First-principles data

[r2SCAN+D4] LuSbI6 (C2, monoclinic), 2D form, 3-layer: VBM depth below vacuum = 6.35 eV
[PET-MAD-S 1.6 (machine-learned potential)] In5S7 (C2/m), (110) surface, 7.2 Å film: E_surf = 0.49 J/m2
[DFT (r2SCAN)] CuSrGe (I4_1md, tetragonal), (110)-oriented surface, 7.6-Å-thick slab: E_surf = 0.87 J/m2
[r2SCANh] HgCdAgBSe4 (I-4, tetragonal): calculated band gap = 0.92 eV
[DFT-PBEsol] AgCu3Zn4 (R-3m, rhombohedral): incompressibility = 127 GPa
[hybrid DFT (HSE06)] Cs2SrZn2Se4 (C2/m), (010) surface, 4.2 Å film: electron affinity χ = 2.18 eV
[hybrid DFT (HSE06)] CoRh5La8 (I-4, tetragonal), Ag-on-Rh substitution (Ag_Rh) (site 1 of 2), substituted fraction x = 1/10: mean density of states in a window of roughly ±0.4 eV centred on EF = 0.470 states/eV per atom
[DFT-PBEsol] SnSe (I4/mmm), (110) surface, 6.0 Å film: mean density of states in a window of roughly ±0.2 eV centred on EF = 0.117 states/eV per atom
[DFT (r2SCAN)] PdRh2MgB (P2/m, monoclinic), Cu-on-Pd substitution (Cu_Pd), substituted fraction x = 1/6: mean density of states in a window of roughly ±0.4 eV centred on EF = 0.687 states/eV per atom
[r2SCAN+rVV10] scheelite lutetium phosphate: volume = 10.3 Å^3/atom; vs measured: LuPO4 (I41/amd): volume = 11.44 Å³/atom (298 K, diffraction)
[DFT (r2SCAN)] Cs2PbCl2Br2 (I4/mmm): directionally averaged hole effective mass (harmonic mean) = 0.407 m₀
[DD-RSH-CAM] ZnBeTe2 (Cm, monoclinic): calculated band gap = 2.75 eV